Computed values

Calculations on monoclinic Mo2SeTe7W2 (space group Cm) (-1% biaxial strain in the (100) plane) with PBEsol+DMFT yield a calculated band gap of 0.78 eV.
Calculations on CrCoF6 (space group R-3) with r²SCAN+rVV10 yield a formation energy of -2.65 eV/atom.
Calculations on cubic Cs2I6Nb (space group Fm-3m) (+1.2% biaxial strain in the (110) plane) with DFT-PBEsol yield an energy relative to the unstrained cell of 0.860 meV/atom and a mean in-plane stress, positive in tension of 0.275 GPa.
Experimentally, unstrained C22F14 (P21/c) has a volume of 11.07 Å³/atom (173 K, diffraction). With r²SCAN+D3(BJ), we obtain for C22F14 (space group P21/c) (-2% biaxial strain in the (010) plane) a volume of 10.6 Å³/atom.
Calculations on Hg8SeTe7 (space group R3m) with Stillinger-Weber (force field) yield a shear modulus (Hill average) of 14.81 GPa, a Young's modulus (Hill average) of 39.89 GPa, an elastic constant C11 of 65.12 GPa, an elastic constant C12 of 33.72 GPa, an elastic constant C13 of 31.23 GPa and an elastic constant C33 of 67.30 GPa.
With DFT-r2SCAN, we obtain for tetragonal NaBiS2 (sodium bismuth disulfide) (space group I4_1/amd) (+0.5% uniaxial strain along [110]) a volume of 23.3 Å³/atom.
With DFT-r2SCAN, we obtain for monoclinic Cu6S4Se3TeV2 (space group Cm) (-0.5% biaxial strain in the (001) plane) a hole mass (harmonic mean over directions) of 0.576 m_e, an energy relative to the unstrained cell of 0.338 meV/atom and a mean in-plane stress, positive in tension of -0.385 GPa.
Calculations on triclinic C20H10N4O2 (space group P-1) (at 2 GPa) with rVV10 yield a hole mass (harmonic mean over directions) of 2.540 m_e.
With r²SCAN+rVV10, we obtain for rhombohedral BSeV (space group R-3m) a density of states within about 0.2 eV of the Fermi level of 0.324 states/eV per atom.
Calculations on orthorhombic BiNa2Rb (space group Cmcm) with DFT-PBEsol yield a transverse speed of sound in a polycrystal of 1.128 km/s and an elastic Debye temperature of 109.3 K.
With HSE06+D3, we obtain for C8H10N14O4 (space group P-1) a calculated band gap of 3.16 eV.
With DFT-PBEsol, we obtain for tetragonal B2FeIrLu (space group I-4m2) a volume of 11.9 Å³/atom.